Computed values

Crystal, Symmetry, System, Functional, Mean atomic volume [Å³/atom], measured
Mg2ZnO3 (magnesium zinc oxide), I4/mmm, under uniaxial strain of -1.6% in the [100] direction, SevenNet-0 (machine-learned potential), 9.8, -
HfGe3O8, P-42m, -, SevenNet-0 (machine-learned potential), 10.4, -
TaMoN2 (tantalum molybdenum nitride), P-6m2, -, GGA-PBE, 10.6, -
CsCaHfNbO6, F-43m, -, MACE-MPA-0 (machine-learned potential), 14.2, -
SnGeS2, P4/mmm, -, PET-OMAD-S (machine-learned potential), 21.4, -
TiCuAs (titanium copper arsenide), P63/mmc, -, GGA-PBEsol, 14.6, -
Mn2Fe3 intermetallic, Fmmm, (001) in-plane biaxial strain of -3.6%, MACE-MPA-0 (machine-learned potential), 10.5, -
W3VO8 (tungsten vanadium oxide), C2/m, -, WC, 10.7, -
Fe5Co2Ni3 intermetallic, P2/m, under uniaxial strain of +1% in the [010] direction, PET-OMat-S (machine-learned potential), 11.3, -
ordered Sr0.5Ca0.5O, R-3m, under 2 GPa, GGA-PBE, 15.5, -
eta-Hf3N2, R-3m, (0001) in-plane biaxial strain of -2%, rev-vdW-DF2, 13.4, -
simple cubic germanium, -, -, SevenNet-l3i5 (machine-learned potential), 19.5, "Ge (Fd-3m): volume 22.63 Å³/atom (298 K, diffraction)"
Si2CGe, Pmn21, -, revTPSS, 14.7, -
Rb2YCuCl6, Fm-3m, -, GGA-PBEsol, 26.3, -
europium monotelluride, Fm-3m, under uniaxial strain of +2% in the [111] direction, PET-OMat-S (machine-learned potential), 35.5, unstrained EuTe (Fm-3m): volume 35.68 Å³/atom (diffraction)
HfTi2C3 (hafnium titanium carbide), P-3m1, -, WC, 10.8, -
AuIn2Sb2 (gold indium antimonide), C2/c, -, GGA-PBE, 26.4, -
CoPt2NiGe4 (cobalt platinum nickel germanide), Pm, -, PET-OMat-S (machine-learned potential), 15.2, -
FeB-type titanium monosilicide, Pnma, under uniaxial strain of +0.8% in the [001] direction, GGA-PBEsol, 14.6, -
o-Ni4B3, -, -, PET-OMAD-S (machine-learned potential), 8.2, volume 8.36 Å³/atom (diffraction)
ordered Hf0.25Ti0.75O2, P2/c, "P2/c site ordering, fraction of unlike pairs = 50%", GGA-PBE, 12.3, -
ordered GaP0.5As0.5, Cm, (001) in-plane biaxial strain of +3%, GFN1-xTB (tight binding), 24.0, -
rock-salt titanium(IV) carbide, Fm-3m, -, PET-MAD-S 1.6 (machine-learned potential), 10.3, volume 10.13 Å³/atom (diffraction)
TlSe-type In0.5Ga0.5Se, I4/mcm, -, GGA-PBEsol, 24.5, -